DFT results

compound & symmetry & system & functional & remark & result & experimental value \\
\hline
cobalt nickel silicide CoNi$_3$Si$_8$ & Pmmm & neutral V$_{Ni}$ defect (site 2 of 2), 24-atom cell & PBE & - & density of states within about 0.4 eV of the Fermi energy 0.259 states/eV per atom & - \\
TiTaNb2C4 & P4mm & (110) surface, 8.8 Å film & PET-MAD-S 1.6 (machine-learned potential) & - & surface energy 1.58 J m-2 & - \\
gallium(II) selenide & P$\bar{6}$m2 & 2D sheet, 4 layers & PBE+D3(BJ) & - & electron affinity χ 4.06 eV & GaSe (phase not stated): electron affinity = 3.35 eV \\
ordered MoSe$_{0.25}$S$_{0.75}$Te & - & neutral V$_{Mo}$ defect (next to 3 S and 3 Te) in a sheet, 36-atom cell, from the pure elements & LDA & doubtful: it includes the strain energy of another functional's geometry & formation enthalpy 4.84 eV & - \\
ordered Sn$_{0.25}$Si$_{0.5}$Ge$_{0.25}$O$_2$ & Pmmm & - & HSE06 & - & computed band gap E$_g$ 4.26 eV & - \\
(001)-oriented rock-salt hafnium monocarbide surface & - & 9.3 Å film & PBEsol & - & E$_{vac}$ − E$_F$ 4.10 eV & HfC (Fm-3m): work function = 4.63 eV \\
K$_2$SbNbO$_6$ & P4/mmm & W$_{Nb}$ defect, 1 in 4 & PBE & doubtful: it includes the strain energy of another functional's geometry & ΔE$_{sub}$ 1.52 eV & - \\
Ti$_6$BGaSi & P$\bar{6}$ & - & LDA & doubtful: it includes the strain energy of another functional's geometry & energy of mixing ΔE$_{mix}$ (reference states: Ti$_6$BSi$_2$ and Ti$_6$BGa$_2$, both in space group P$\bar{6}$2m) -1.245 meV atom⁻¹ & - \\
Co-Cu-Al compound CoCuAl$_4$ & P4/mmm & - & PBEsol & - & lattice parameter along the a axis 3.994 Å; unit-cell edge length c 5.736 Å; ρ 4.181 g/cm3; average distance from each atom to its closest neighbor 2.433 Å; mean nearest-neighbour (NN) distance of cobalt for a coordination number of 8 2.419 Å & - \\
(110)-oriented zinc-blende mercuric selenide surface & F$\bar{4}$3m & 4.4 Å film & PBE+D3(BJ) & - & computed minimum direct band gap 1.117 eV & bulk HgSe (F-43m): band gap = 0.0 eV (zero-gap material) \\
Zn$_2$PI & R3m & 2D sheet, 2 layers & HSE06@PBE & - & computed minimum direct band gap 1.987 eV & - \\
ordered Mg$_{0.5}$Zn$_{0.5}$O & - & slab cut parallel to the (010) plane, about 11 Å thick ({10-10} on the underlying hexagonal axes), with Sn for the outermost Mg & MS2 & - & computed band gap E$_g$ 2.07 eV & - \\